Simulation summary

formula & space group & system & theory & result & experiment \\
\hline
brannerite-type ZnV2O6 & - & - & DFT-PBEsol & theoretical density 4.476 g/cc; mean nearest-neighbor separation 1.746 Å; cell parameter a 9.248 Å; lattice parameter b 3.491 Å; c 6.546 Å; β (conventional cell) 112.4 ° & a = 9.265, b = 3.524, c = 6.589 Å (monoclinic ambient phase, 300 K, powder XRD, on the paper's own axes); ZnV2O6 (C2): density = 4350 kg/m³, or 4.35 g/cm³ \\
Sr2NiCuP2 & P-6m2, No. 187 & - & DFT-r2SCAN & cell parameter a 3.991 Å; c 8.810 Å; theoretical density 4.912 g/cc; mean nearest-neighbor separation 2.592 Å & - \\
Ti3MnPd4 & P4/mmm, No. 123 & -1.6% biaxial strain in the (001) plane & DFT-r2SCAN & volume 14.7 Å³/atom & - \\
Sc3Cu4 & I4/mmm, No. 139 & -1.6% biaxial strain in the (001) plane & DFT-r2SCAN & magnetic moment per atom 0.15 μ_B/atom & - \\
Fe6PtNi & Fm-3m, No. 225 & +2.25% biaxial strain in the (110) plane & DFT-r2SCAN & magnetic moment per atom 2.25 μ_B/atom & - \\
ScPt2Cd & P4/mmm & - & DFT-PBEsol & electronic DOS in a window of about ±0.2 eV centered on the Fermi energy 0.520 states/eV per atom; average Fermi velocity 4.622 10⁵ m/s; Voigt-Reuss-Hill Poisson ratio ν_VRH 0.358; longitudinal acoustic velocity (polycrystalline average) 4.139 km s⁻¹; aggregate shear-wave velocity VS 1.947 km s⁻¹; ΘD (elastic) 255.0 K & - \\
TaIrCo6 & P4/mmm, No. 123 & - & SOGGA & formation energy -0.06 eV atom⁻¹ & - \\
WRuIr2O8 & Cmm2 & +3% uniaxial strain along [100] & DFT-r2SCAN & longest Ru–neighbour distance in the first coordination sphere 2.048 Å & - \\